First-principles data

At the PET-OMAD-S (machine-learned potential) level, Mo2RuCuAl8 [Pmm2] (-2% biaxial strain in the (001) plane) shows an elastic strain energy of 13.60 meV atom⁻¹ and an average in-plane stress (tensile positive) of -6.474 GPa.
According to AM05, Co2Ni2GeSi3 [Pm, no. 6] has a mean atomic volume of 11.9 Å³/atom.
According to rev-vdW-DF2, WNbSe3Te [P3m1] (+2% biaxial strain in the (0001) plane) has a cell length a of 3.505 Å, a c of 12.99 Å, a calculated density of 7.705 g/cm3, an average nearest-neighbor distance of 2.624 Å, a shortest W–neighbor distance in the first coordination shell of 2.572 Å and a longest center-to-vertex distance in the W coordination polyhedron of 2.744 Å.
At the SCAN level, CHfSiO6 [P1, no. 1] (+1% biaxial strain in the (100) plane) shows a conduction-band effective mass of 1.93 m_e.
According to MACE-MPA-0 (machine-learned potential), MgZnO2 [P3m1] (P3m1 order with 50% unlike pairs) has a mean atomic volume of 12.3 Å³/atom.
According to HSE03, Ba3ZrTi2O9 [P4/mmm, no. 123] (+1.5% biaxial strain in the (100) plane) has a calculated VBM–CBM gap of 2.96 eV.
At the GGA-PBEsol level, Zr2GeSi3 [C2] shows a formation enthalpy of -0.65 eV atom⁻¹.
At the GGA-PBE level, In2GaAlN4 [Pm] shows a conduction-band effective mass of 0.09 m_e.
At the GGA-PBE level, LaFe2P2 [I4/mmm, no. 139] shows a DOS within ~0.2 eV of E_F of 0.667 states/eV per atom.
According to GGA-PBE, zinc-blende ZnO (-2% biaxial strain in the (111) plane) has a calculated VBM–CBM gap of 0.65 eV. Experimentally, unstrained ZnO (zinc blende, F-43m) has a band gap of 3.27 eV.
At the r²SCAN level, a 2D sheet of GeSe (+3% biaxial strain in its plane) shows a calculated smallest valence-to-conduction band gap at the same k-point of 1.293 eV.
At the PET-OMAD-S (machine-learned potential) level, Al7As6Sb [I-4m2] shows a mean atomic volume of 23.7 Å³/atom.
According to r2SCAN+rVV10, B2NP [Cm, no. 8] has a mean atomic volume of 9.6 Å³/atom.
At the HSE03 level, Mg4SeTe3 [P-4m2, no. 115] shows a calculated smallest valence-to-conduction band gap at the same k-point of 2.833 eV.
According to GGA-PBEsol, W2GeSi3 [P2/m, no. 10] has a mean atomic volume of 13.8 Å³/atom.
At the PET-OMat-S (machine-learned potential) level, CoAu2Cu [C2/m, no. 12] shows a mean atomic volume of 15.0 Å³/atom.
According to GGA-PBEsol, TiNb2CN2 [P3m1, no. 156] has a mean atomic volume of 10.3 Å³/atom.
According to GGA-PBE, RuCo [C2/m, no. 12] (+1.5% uniaxial strain along [010]) has a net spin moment of 0.52 μB per atom.
According to SevenNet-l3i5 (machine-learned potential), Sc2GaAlO6 [P-6m2, no. 187] has a mean atomic volume of 11.0 Å³/atom.
At the PBE+D3(BJ) level, ZrSnS4 [P2/m] shows a formation enthalpy of -1.03 eV atom⁻¹.
At the AM05 level, zinc-blende GaN (on the lattice of AlN) (remark: without LO-TO splitting) shows a highest-frequency Γ mode without LO–TO splitting of 614 cm⁻¹. In the lab, unstrained GaN (F-43m) shows a highest zone-centre phonon of 552 cm⁻¹.
According to HSE06@PBE, HfSiO4 [Cmmm] (+0.75% uniaxial strain along [001]) has a calculated VBM–CBM gap of 3.73 eV. Experimentally, unstrained HfSiO4 (amorphous) has a band gap of 6.0 eV.
According to PW91, BaSr3F8 [C2/m, no. 12] has a calculated smallest valence-to-conduction band gap at the same k-point of 7.004 eV.
At the GGA-PBEsol level, Sc3InN4 [R-3m, no. 166] (+2.4% uniaxial strain along [1-100]) (remark: doubtful) shows a conduction-band effective mass of 0.41 m_e.